DFT results

r2SCAN predicts that ZnY4S3 (#221) (spin-orbit: if heavy) has a phonon-limited resistivity at 300 K along the best direction in r2SCAN, with any correction for spin-orbit coupling of 51.98 μΩ cm, a ratio of the highest to the lowest resistivity by direction in r2SCAN, with any correction for spin-orbit coupling of 1.00, a phonon-limited resistivity at 77 K by Ziman's formula in r2SCAN, with any correction for spin-orbit coupling of 7.07 μΩ cm, a rise of the phonon-limited resistivity with temperature at 300 K in r2SCAN, with any correction for spin-orbit coupling of 0.372 % per K, a Drude lifetime of the electrons at 300 K in r2SCAN, with any correction for spin-orbit coupling of 13.1 fs and a plasma energy in r2SCAN of 2.68 eV.
r2SCAN gives Sr6Ca2YO9 (P-31m) (spin-orbit: if heavy) a phonon-limited resistivity at 300 K along the best direction in r2SCAN, with any correction for spin-orbit coupling of 32.18 μΩ cm, a ratio of the highest to the lowest resistivity by direction in r2SCAN, with any correction for spin-orbit coupling of 1.04, a phonon-limited resistivity at 77 K by Ziman's formula in r2SCAN, with any correction for spin-orbit coupling of 2.22 μΩ cm, a rise of the phonon-limited resistivity with temperature at 300 K of 0.432 % per K, a Drude lifetime of the electrons at 300 K in r2SCAN, with any correction for spin-orbit coupling of 20.1 fs and a plasma energy in r2SCAN, with any correction for spin-orbit coupling of 2.71 eV.
r2SCAN predicts that Nb2SiC (#194) (spin-orbit: if heavy) has a phonon-limited resistivity at 300 K along the best direction in r2SCAN, with any correction for spin-orbit coupling of 12.54 μΩ cm, a ratio of the highest to the lowest resistivity by direction in r2SCAN, with any correction for spin-orbit coupling of 1.97, a phonon-limited resistivity at 77 K by Ziman's formula in r2SCAN, with any correction for spin-orbit coupling of 1.63 μΩ cm, a rise of the phonon-limited resistivity with temperature at 300 K in r2SCAN, with any correction for spin-orbit coupling of 0.441 % per K, a Drude lifetime of the electrons at 300 K in r2SCAN, with any correction for spin-orbit coupling of 13.8 fs and a plasma energy in r2SCAN, with any correction for spin-orbit coupling of 4.36 eV.
r2SCAN predicts that CrB2 (#166) (spin-orbit: if heavy) has a phonon-limited resistivity at 300 K along the best direction in r2SCAN, with any correction for spin-orbit coupling of 8.13 μΩ cm, a ratio of the highest to the lowest resistivity by direction in r2SCAN, with any correction for spin-orbit coupling of 2.05, a phonon-limited resistivity at 77 K by Ziman's formula in r2SCAN, with any correction for spin-orbit coupling of 0.52 μΩ cm, a rise of the phonon-limited resistivity with temperature at 300 K in r2SCAN, with any correction for spin-orbit coupling of 0.472 % per K, a Drude lifetime of the electrons at 300 K in r2SCAN, with any correction for spin-orbit coupling of 18.7 fs and a plasma energy in r2SCAN, with any correction for spin-orbit coupling of 4.60 eV.
r2SCAN predicts that MgTiB4 (Pmmm) (spin-orbit: if heavy) has a phonon-limited resistivity at 300 K along the best direction in r2SCAN, with any correction for spin-orbit coupling of 11.94 μΩ cm, a ratio of the highest to the lowest resistivity by direction in r2SCAN, with any correction for spin-orbit coupling of 1.44, a phonon-limited resistivity at 77 K by Ziman's formula in r2SCAN, with any correction for spin-orbit coupling of 0.38 μΩ cm, a rise of the phonon-limited resistivity with temperature at 300 K of 0.559 % per K, a Drude lifetime of the electrons at 300 K in r2SCAN, with any correction for spin-orbit coupling of 14.9 fs and a plasma energy in r2SCAN, with any correction for spin-orbit coupling of 4.97 eV.
r2SCAN predicts that B31 NiSi (spin-orbit: if heavy) has a phonon-limited resistivity at 300 K along the best direction in r2SCAN, with any correction for spin-orbit coupling of 8.89 μΩ cm, a ratio of the highest to the lowest resistivity by direction in r2SCAN, with any correction for spin-orbit coupling of 1.08, a phonon-limited resistivity at 77 K by Ziman's formula in r2SCAN, with any correction for spin-orbit coupling of 1.02 μΩ cm, a rise of the phonon-limited resistivity with temperature at 300 K in r2SCAN, with any correction for spin-orbit coupling of 0.392 % per K, a Drude lifetime of the electrons at 300 K of 18.0 fs and a plasma energy in r2SCAN of 5.41 eV. In experiments on NiSi (Pnma), the plasma energy is 3.8 eV (Drude fit to optical constants).
r2SCAN predicts that CdSc3O (#221) (spin-orbit: if heavy) has a phonon-limited resistivity at 300 K along the best direction in r2SCAN, with any correction for spin-orbit coupling of 23.52 μΩ cm, a ratio of the highest to the lowest resistivity by direction in r2SCAN, with any correction for spin-orbit coupling of 1.00, a phonon-limited resistivity at 77 K by Ziman's formula in r2SCAN, with any correction for spin-orbit coupling of 1.99 μΩ cm, a rise of the phonon-limited resistivity with temperature at 300 K in r2SCAN, with any correction for spin-orbit coupling of 0.412 % per K, a Drude lifetime of the electrons at 300 K in r2SCAN, with any correction for spin-orbit coupling of 24.7 fs and a plasma energy in r2SCAN of 2.90 eV.
r2SCAN predicts that Al4PdNaAs2 (#166) (spin-orbit: if heavy) has a phonon-limited resistivity at 300 K along the best direction in r2SCAN, with any correction for spin-orbit coupling of 15.28 μΩ cm, a ratio of the highest to the lowest resistivity by direction in r2SCAN, with any correction for spin-orbit coupling of 61.56, a phonon-limited resistivity at 77 K by Ziman's formula in r2SCAN, with any correction for spin-orbit coupling of 2.86 μΩ cm, a rise of the phonon-limited resistivity with temperature at 300 K in r2SCAN, with any correction for spin-orbit coupling of 0.389 % per K, a Drude lifetime of the electrons at 300 K in r2SCAN, with any correction for spin-orbit coupling of 19.8 fs and a plasma energy in r2SCAN, with any correction for spin-orbit coupling of 3.30 eV.